| Formula | Symmetry | Case | Theory | Remark | Result | expt. |
|---|---|---|---|---|---|---|
| tetragonal FeRhNi₆ | P4/mmm, #123 | Rh(Fe)⁰ center, 32-atom cell, from the pure elements | r2SCAN+rVV10 | doubtful: it includes the strain energy of another functional's geometry | defect formation energy 0.40 eV | - |
| cubic bismuth orthosilicate | I4̄3d, #220 | Cd(Si) center, 1 in 6 | HSE | - | theoretical widest gap near the Fermi level 4.184 eV; theoretical gap between filled and empty levels 0.359 eV; net spin moment of the cell 2 μB; largest spin moment on one atom 0.160 μB | undoped Bi4Si3O12 (I-43d): optical gap 4.35 eV (single crystal, transmission cut-off wavelength) |
| tetragonal samarium orthovanadate | I4₁/a, #88 | - | GGA-PBEsol | - | volume 12.2 Å³ per atom | SmVO4 (I41/amd): volume 13.89 Å³/atom (diffraction) |
| AgC2S2O6F6 | P-1 | sheet, 2 layers | HSE06+D3(BJ) | - | density of states within about 0.2 eV of the Fermi level 0.090 states/eV per atom | - |
| tetragonal PtPd₄Ni₄ | I4/mmm, #139 | V(Ni)⁰ center, 27-atom cell | LDA | - | density of states within about 0.4 eV of the Fermi level 1.594 states/eV per atom; spin polarisation near the Fermi level -45.21 %; net spin moment of the cell 12.6 μB; largest spin moment on one atom 0.811 μB | - |
| rhombohedral Rb₃WO₃F₃ | R3, #146 | N(O) center, 1 in 9 | MS1 | - | net spin moment of the cell 1.002 μB | - |
| trigonal Sn₂PtSe₆ | P3̄1m, #162 | Se(Sn)⁰ center, 27-atom cell, from the pure elements | rVV10 | - | defect formation energy 1.49 eV | - |
| Ni3AgAl4 | P4/mmm | (110) surface, 8.1 Å film | SevenNet-l3i5 (machine-learned potential) | - | surface energy 1.35 J/m² | - |
| Cs2CdGeTe4 | I-42m | (100) surface, 9.0 Å film | WC | - | electron affinity 3.79 eV | - |
| tetragonal Hg₂SiS₄ | I4̄, #82 | Bi(Hg) center (site 2 of 2), 1 in 10 | GGA-PBEsol | - | substitution energy 1.38 eV | - |
| rhombohedral ordered In₀.₆Al₀.₄Sb | R3m, #160 | (112̄0) facet, 9.0 Å film | optB86b-vdW | doubtful: it includes the strain energy of another functional's geometry | surface energy 0.54 J/m² | - |
| kesterite copper zinc tin selenide | I4̄, #82 | - | GGA-PBEsol | - | theoretical widest gap near the Fermi level 0.233 eV | band gap 1.04 eV |
| rhombohedral Cr₃GaHfSe₈ | R3m, #160 | Hᵢ⁰ center, 26-atom cell | r²SCAN | - | largest shift of a host atom 0.082 Å | - |
| orthorhombic Mo₂Ir₃B₅ | Imm2, #44 | Cᵢ⁰ center, 50-atom cell, from the pure elements | PET-OMAD-S (machine-learned potential) | - | defect formation energy 2.93 eV | - |
| tetragonal BaPtIrGe₂ | I4̄m2, #119 | V(Ir)⁰ center, 25-atom cell | r²SCAN | - | density of states within about 0.4 eV of the Fermi level 0.390 states/eV per atom | - |
| hexagonal NbMn₂ | P6₃/mmc, #194 | V(Nb)⁰ center, 36-atom cell | r²SCAN | - | mean outward shift of the defect site's first shell of neighbours -0.042 Å; largest shift of a host atom 0.319 Å | - |